## CoZnSiO4 (space group Imma)
DFT (PBEsol) results
largest spin moment on one atom: 2.487 μB

## TiNiGe (space group Pnma), neutral H in an interstitial position (H_{i}), supercell of 24 atoms
vdW-DF2 results
remark: doubtful
net spin moment of the cell: 0.342 μB
largest spin moment on one atom: 0.039 μB

## SrZrO3 (space group P4/mbm)
MACE-MPA-0+D3(BJ) (machine-learned potential) results
bulk modulus: 150 GPa
measured: SrZrO3 (Pnma): bulk modulus = 157 GPa (powder, quoted from McKnight et al. and Knight and Bull)

## Cd4SSeTe2 (space group Pmm2)
DFT (PBE) results
hole mass (harmonic mean over directions): 0.139 m_e
shear modulus (Hill average): 14.36 GPa
Young's modulus (Hill average): 38.60 GPa
Poisson's ratio (Hill average): 0.344
longitudinal speed of sound in a polycrystal: 3.376 km/s
transverse speed of sound in a polycrystal: 1.644 km/s

## SiO2, film with its surfaces parallel to the (001) planes, ~9 Å thick, outermost O replaced by S
HSEsol results
calculated smallest direct gap: 4.102 eV

## WZ GaAs
GLLB-SC results
calculated band gap: 0.9 eV
measured: GaAs (phase not stated): band gap = 1.4 eV (cesiated surface)

## InAl2Sb3(100) (space group I-4m2), 4.4 Å slab
r²SCAN+D4 results
remark: doubtful: it includes the strain energy of another functional's geometry
surface energy: 0.6 J/m2

## ZnAl2O4 spinel (space group Fd-3m)
HSE06 hybrid DFT results
calculated widest gap near the Fermi level: 5.937 eV
calculated gap between filled and empty levels: 5.937 eV

## Cs2Pd2PtS4 (space group Fmmm)
PET-MAD-S 1.6 (machine-learned potential) results
volume: 27 Å³/atom

## SnPb3Se4 (space group Pm-3m)
PET-OMAD-S (machine-learned potential) results
energy of mixing from PbSe and SnSe in the Fm-3m structure: 2.930 meV/atom

## ordered Hf0.5Ti0.5Si (space group Pmc21)
DFT (PBEsol) results
density of states within about 0.4 eV of the Fermi level: 0.351 states/eV per atom

## Bi2Te3 (space group R-3m), nanosheet, 3L
r²SCAN+D3(BJ) results
electron affinity: 4.4 eV
measured: Bi2Te3 (R-3m): electron affinity = 5.2 eV

## Mg2Zn3S3Se2 (space group R3m)
SevenNet-0 (machine-learned potential) results
lowest optical phonon at the zone centre (negative if imaginary): 43.43 cm⁻¹

## HfMoCN (space group P3m1)
r2SCAN meta-GGA results
energy of formation: -0.7 eV/atom

## CsCl-type CoAl(110), 8.0 Å slab
DFT (PBEsol) results
density of states within about 0.2 eV of the Fermi level: 0.720 states/eV per atom

## GaInN2 (space group C2/m)
DFT (PBEsol) results
highest zone-centre vibration of the computed cell: 561.4 cm⁻¹

## ordered AgBr0.75Cl0.25 (space group Pm-3m)
DFT (PBE) results
static permittivity: 21

## Co2AlSi2(0001) (space group P-3m1), 18.5 Å slab
DFT (PBEsol) results
work function: 5.0 eV

## phenacite-type Ge3N4(0001), 6.2 Å slab
PBE0@PBE results
calculated band gap: 2.8 eV

## Li2AgSn2(001) (space group I41/amd), 14.9 Å slab
PBE+D3 results
work function: 4.0 eV

## ZrO2(010) (space group Pnma), 6.8 Å slab
AM05 results
ionization energy: 5.6 eV

## Fe2CoCu (space group Pmmm)
DFT (PBE) results
lattice constant a: 2.567 Å
lattice constant b: 3.567 Å
lattice constant c: 5.106 Å
density: 8.316 g/cm³
mean distance to the nearest neighbour: 2.501 Å
shortest distance between two atoms: 2.466 Å

## SnGeO4 (space group P21/c), (010) surface, 7.0 Å film
DFT (PBEsol) results
surface energy: 1.2 J/m2

## CuAu-ordered In0.5Ga0.5P
DFT (PBE) results
shear modulus (Hill average): 38.88 GPa
Young's modulus (Hill average): 97.75 GPa
highest zone-centre vibration of the computed cell: 331.1 cm⁻¹
energy of mixing from InP and GaP in the F-43m structure: 24.93 meV/atom
Poisson's ratio (Hill average): 0.257
longitudinal speed of sound in a polycrystal: 5.234 km/s